DFT results

Compound; Space group; System; Method; Remark; Result; experiment
monoclinic Sr₃Ga₂P₄ (100); C2/c, no. 15; -; r2SCAN+rVV10; -; surface formation energy 0.78 J m⁻²; -
B20 RuGe; P213; start: HSE06; GW (G0W0 from HSE06); -; calculated band-gap energy 0.45 eV; band gap = 0.15 eV (B20 cubic, ceramic, electrical resistivity)
trigonal GaGeO₃; P3̄1m, no. 162; -; PBEsol; -; incompressibility 126 GPa; -
hexagonal Nb₂O₃; P6₃22, no. 182; -; r2SCAN; -; magnetic moment per atom 0.00 μB per atom; -
Ca2AgSbO6; P21/c; -; r2SCAN+rVV10; -; "modulus of rigidity 48 GPa; modulus of elasticity in tension 125 GPa"; -
KCdAs; P4/nmm; -; HSE06; -; "calculated minimum vertical gap between the valence and conduction bands 0.83 eV; calculated fundamental gap including spin–orbit effects 0.73 eV"; -
orthorhombic NaAlP₂S₆ (110); Fdd2, no. 43; -; r2SCAN; -; E_vac − E_VBM 5.95 eV; -
tetragonal CuInSnS₄; P4₁22, no. 91; -; the study of doping limits (r2SCAN+rVV10, against HSE06's band edges); -; "p-type Fermi-level pinning energy above the valence-band maximum 0.59 eV; n-type Fermi-level limit below EC 0.10 eV"; -
orthorhombic CuPtAsS₂; Cmc2₁, no. 36; -; HSE06; -; "calculated minimum vertical gap between the valence and conduction bands 1.09 eV; calculated fundamental gap including spin–orbit effects 0.42 eV"; -
orthorhombic CaHfO3; Pnma; -; HSE06; -; calculated minimum vertical gap between the valence and conduction bands 6.15 eV; -
monoclinic K₂ZrGe₂O₇; C2/c, no. 15; -; HSE06; -; mean atomic volume 14.7 Å³/atom; volume = 14.42 Å³/atom (diffraction)
orthorhombic Rh₆CuIn₃Ga₂; Cmmm, no. 65; -; r2SCAN; -; magnetic moment per atom 0.00 μB per atom; -
Hf3ZrC2; R-3m; dilute Sb solute; r2SCAN; -; "ΔH_sol(Sb on C site) 2.19 eV; E_sol(Sb_C) at the solubility limit 4.48 eV; misfit volume of substitutional antimony on the carbon sublattice 20.9 Å^3"; -
ScNbP; Pnma; interstitial F; r2SCAN; -; "Eb of one added F atom 3.79 eV; volume occupied by a single inserted F atom 9.2 Å^3; net cell magnetic moment change ΔM for one added F atom 0.00 μ_B"; -
cubic W₂₄Mo₇Sb (331); Fm3̄m, no. 225; -; r2SCAN; -; surface formation energy 3.34 J m⁻²; -
MgGeO3; Pbca; Li on Mg's site; the study of a defect (r2SCAN, against HSE06's band edges, with one trapped carrier's self-interaction removed); -; defect formation energy E_f (EF at midgap, most favorable chemical potentials) 0.86 eV; -
tetragonal CrHf₇Zr₈O₃₂; I4̄2m, no. 121; -; r2SCAN; -; mean atomic volume 11.0 Å³/atom; -
LiNbO2; P63/mmc; interstitial Br; the study of a defect in HSE06 (with r2SCAN's lattice and size correction); -; "HSE06 donor charge transition level below the conduction band minimum 1.02 eV; acceptor transition level of the defect above the valence band maximum (HSE06) 1.63 eV; deepest defect level from the nearest band edge (HSE06) 1.02 eV"; -
monoclinic Zn₂HfO₄; C2/m, no. 12; -; r2SCANh; -; "calculated minimum vertical gap between the valence and conduction bands 4.25 eV; calculated density 6.99 g/cc; energy relative to the most stable decomposition products 67 meV atom⁻¹"; -
tetragonal CuBS₂; I4̄2d, no. 122; -; HSE06+D3; -; "calculated minimum vertical gap between the valence and conduction bands 2.65 eV; calculated density 4.20 g/cc; energy relative to the most stable decomposition products -93 meV atom⁻¹"; optical gap = 3.61 eV (at an unstated temperature, by diffuse reflectance, on a powder)
Cu2CdSnTe2Se2; Fmm2; -; r2SCAN+rVV10; -; mean atomic volume 26.9 Å³/atom; -
rock-salt ZrB (211); -; -; r2SCAN; -; surface formation energy 1.53 J m⁻²; -
hexagonal La₅Ru₁₉P₁₂; P6̄2m, no. 189; -; r2SCAN; -; magnetic moment per atom 0.00 μB per atom; -
orthorhombic In₃VO₇; Cmcm, no. 63; -; r2SCAN; -; incompressibility 169 GPa; -
lisitsynite (KSi₂BO₆); -; -; DD-r2SCANH; -; DD-r2SCANH minimum direct gap minus fundamental gap 0.05 eV; -
orthorhombic ScGeTe₄; Cmc2₁, no. 36; -; rev-vdW-DF2; -; mean atomic volume 29.3 Å³/atom; -
YVO4; I41/amd; -; r2SCAN; -; "calculated density 4.24 g/cc; E_coh 6.65 eV/atom"; density = 4.25 g/cm³ (zircon, calculated from X-ray cell)
tetragonal Ga₂MoO₆; P4₂/mnm, no. 136; -; r2SCAN+rVV10; -; magnetic moment per atom 0.00 μB per atom; -
Ruddlesden–Popper Ba₃Sn₂O₇; -; -; r2SCAN+rVV10; -; "modulus of rigidity 70 GPa; modulus of elasticity in tension 178 GPa"; -
orthorhombic PbCN₂; Pnma, no. 62; -; the study of doping limits (r2SCAN+rVV10, against HSE06's band edges); -; p-type Fermi-level pinning energy above the valence-band maximum 0.84 eV; -
monoclinic Dy₅Cd; C2/m, no. 12; -; r2SCAN; 4f levels left out; calculated band-gap energy 0.00 eV; -
orthorhombic La₃Zn₄Ga₄ (100); Immm, no. 71; -; r2SCAN; -; surface formation energy 1.19 J m⁻²; -